- hexagonal MnCoGe (P63/mmc), +1.6% biaxial strain in the (10-10) plane: PET-OMat-S (machine-learned potential) lowest Γ-point phonon frequency excluding acoustic modes (imaginary reported as negative) 87.24 cm^-1
- tetragonal BaMn2NAs (I4mm, tetragonal): HSE (remark: doubtful: it relaxed to a cell whose proportions differ from the given one's by over 8%) theoretical band gap 0.26 eV
- CaAuAs (P-6m2): PET-OMAD-S (machine-learned potential) (remark: without LO-TO splitting) top zone-centre optical mode 195 cm^-1
- tetragonal BeZnSe2 (P-4m2, tetragonal), -2% uniaxial strain along [001]: CHGNet 0.3.0 (machine-learned potential) volume per atom 20.0 Å³/atom
- 4H(a)-tantalum(IV) selenide: rVV10 density of electronic states g(E) within roughly 0.4 eV on either side of the Fermi level 0.689 states/eV per atom
- tetragonal Rb2HgSe2 (I4/mmm, tetragonal): r²SCAN volume per atom 42.4 Å³/atom
- rhombohedral AgNa2YCl6 (R3, rhombohedral): GGA-PBEsol shear modulus (VRH average) 7.38 GPa, E_Hill 20.38 GPa, elastic constant C11 39.96 GPa, elastic constant C12 25.34 GPa, elastic constant C13 22.61 GPa
- tetragonal SrRhGe3 (I4mm, tetragonal), at 7.5 GPa: SevenNet-0 (machine-learned potential) (remark: without LO-TO splitting) top zone-centre optical mode 241 cm^-1
- cubic magnesium dioxide (MgO2) (Pa-3, cubic), -3% uniaxial strain along [001]: mBJ theoretical band gap 6.84 eV [lab value: MgO2 (Pa-3): optical gap 4.41 eV (nanostructure, UV-Vis absorption)]
- triclinic In3Ga2AlP2As4 (P1, triclinic): PBEsol+D3(BJ) ΔH_f -0.22 eV/atom
- In3GaP3As (R3m): SevenNet-0 (machine-learned potential) lowest Γ-point phonon frequency excluding acoustic modes (imaginary reported as negative) 36.15 cm^-1
- rhombohedral Zr6AlC (R-3, rhombohedral): mBEEF ΔH_f -0.32 eV/atom